CaLaMg$_4$ (Immm, #71); PBEsol; volume 28.0 A^3/atom
CuFeSb (P4/nmm, #129); PET-OMat-S (machine-learned potential) (remark: without LO-TO splitting); highest optical phonon frequency at Γ 237 1/cm
CaSnN2 (I-42d); PBEsol (remark: without LO-TO splitting); highest optical phonon frequency at Γ 647 1/cm
Lu$_2$CrO$_6$ (I$\bar{4}$2m, #121), +3% shear strain between [110] and [001]; r2SCAN; computed direct band gap 2.626 eV
Cu$_3$TaSe$_3$Te (R3m, #160); PBEsol; m$_h$* (harmonic average over directions) 0.485 m_0; Voigt–Reuss–Hill shear modulus 25.26 GPa; Hill Young's modulus E$_H$ 62.53 GPa; C11 68.97 GPa; C12 20.27 GPa; C13 26.93 GPa
hafnium tin carbide MAX phase; r2SCAN; lowest optical-branch frequency at the BZ center (negative for an imaginary mode) 53.24 1/cm
TiZrCrRu (P4mm, #99); rev-vdW-DF2; N(E) within ~0.2 eV of E$_F$ 0.941 states/eV per atom; mean Fermi speed 3.339 10⁵ m/s; spin polarization around the Fermi energy -57.15 %; maximum site-projected spin moment 1.621 μ_B
Ga$_3$Al$_2$N$_3$As$_2$ (R3m, #160); r2SCAN (remark: without LO-TO splitting); highest optical phonon frequency at Γ 715 1/cm
CuBiW$_2$O$_8$ (P1, #1); PBEsol; unit-cell parameter a 5.009 Å; lattice parameter b 6.022 Å; cell parameter along the c axis 6.166 Å; density ρ 8.017 g/cm3; mean NN distance 1.871 Å; vs experiment: a = 6.074, b = 6.083, c = 5.006 Å (crystal structure determination, on the paper's own axes)
ordered W$_{0.75}$Mo$_{0.25}$S$_{0.5}$Se$_{1.5}$ (P3m1, #156); r2SCAN+D3(BJ); lowest optical-branch frequency at the BZ center (negative for an imaginary mode) 16.67 1/cm
ordered Ga$_{0.5}$Al$_{0.5}$N (Pmmn, #59), -2% biaxial strain in the (100) plane; r2SCAN; volume 8.5 A^3/atom
ZnHgSe2 (Cm); Stillinger-Weber (force field); Voigt–Reuss–Hill shear modulus 22.41 GPa; Hill Young's modulus E$_H$ 59.61 GPa; maximum zone-centre phonon frequency ω$_{max}$ of the modelled cell 313.8 1/cm; energy relative to the composition-weighted average of ZnSe and HgSe in their P63mc forms 15.83 meV atom⁻¹; Poisson's ratio ν$_H$ in the Hill approximation 0.330; polycrystalline longitudinal sound velocity 3.566 km/s